Simulation summary

formula	symmetry	system	method	remark	ω_max(Γ) [cm⁻¹]	expt.
Pd2Na	P6_3/mmc	-	PET-MAD-S 1.6 (machine-learned potential)	without LO-TO splitting	283	-
wolframite-type scandium tantalate	P2/c	(001) biaxial strain, ε = -1.5%	GGA-PBEsol	without LO-TO splitting	834	-
K4MoPtF12	R-3m	-	PET-OMat-S (machine-learned potential)	without LO-TO splitting	593	-
CuAg2AuSn2	P-3m1	-	PET-OMat-S (machine-learned potential)	without LO-TO splitting	128	-
LaAlPAs	P3m1	at the lattice parameters of InAlPAs	DFT-LDA	without LO-TO splitting	433	-
rock-salt MgS	Fm-3m	-	GGA-PBEsol	without LO-TO splitting	255	highest zone-centre phonon = 240 cm⁻¹ (infrared spectroscopy)
ScGaAl2N4	P-42m	(001) biaxial strain, ε = -0.8%	GGA-PBEsol	without LO-TO splitting	704	-
niobium oxide diiodide	C2	uniaxial strain ε = -2% along [001]	r2SCAN+rVV10	without LO-TO splitting	471	unstrained NbOI2 (C2): highest zone-centre phonon = 612 cm⁻¹ (Raman)
GeZnO2	P4mm	-	rev-vdW-DF2	without LO-TO splitting	561	-
beryllium sulfate	I-4	6 GPa	GGA-PBE	without LO-TO splitting	1085	-
GaAsP2Se6	R3	-	rVV10	without LO-TO splitting	424	-
NiZnGa2	P-3m1	-	GGA-PBEsol	without LO-TO splitting	290	-
BaSr2Ge3O9	P4/mmm	-	MACE-MPA-0 (machine-learned potential)	without LO-TO splitting	633	-
Sr2CaO3	P-3m1	(0001) biaxial strain, ε = -2.4%	revPBE+D3	without LO-TO splitting	493	-
MgCdZnO3	P3m1	-	MACE-MPA-0 (machine-learned potential)	without LO-TO splitting	558	-
Ga3InAlN5	Cm	-	PET-OMat-S (machine-learned potential)	without LO-TO splitting	621	-
Ga3As2Bi	I-4m2	-	DFT-LDA	without LO-TO splitting	247	-
Cu2GaAlO4	P-3m1	-	GGA-PBEsol	without LO-TO splitting	775	-
Cd2Ti2P3Cl3	C2/m	-	PBE+D3(BJ)	without LO-TO splitting	368	-
KBiF4	R-3m	-	GGA-PBEsol	without LO-TO splitting	422	-
YSc2InN4	P4mm	-2.25% equibiaxial strain in (001), other strain components zero	GGA-PBEsol	without LO-TO splitting	615	-
AuAl5S8	F-43m	-	PBE+D4	without LO-TO splitting	482	-
NbSi6C7	R3m	-	MACE-MPA-0 (machine-learned potential)	without LO-TO splitting	854	-
rock-salt ZrN	Fm-3m	+1% biaxial strain in the (001) plane	DFT-LDA	without LO-TO splitting	527	-
tantalum carbide	F-43m	-	GGA-PBEsol	without LO-TO splitting	635	-
TiTaAl4	F222	-	PET-OMat-S (machine-learned potential)	without LO-TO splitting	338	-
magnesium antimonide	P-3m1	-	GGA-PBEsol	without LO-TO splitting	246	-
GaAlNP	P3m1	-	PET-OMat-S (machine-learned potential)	without LO-TO splitting	647	-
B2 ZrRu	Pm-3m	-	GGA-PBE	without LO-TO splitting	181	-
CsO	Immm	+3% uniaxial strain along [001], other dimensions held	GGA-PBEsol	without LO-TO splitting	831	unstrained CsO (Immm): highest zone-centre phonon = 742.5 cm⁻¹ (powder, Raman)
ZrSi4C5	P3m1	-	MACE-MPA-0 (machine-learned potential)	without LO-TO splitting	815	-
Cu11Ni	P-6m2	-	PET-OMat-S (machine-learned potential)	without LO-TO splitting	266	-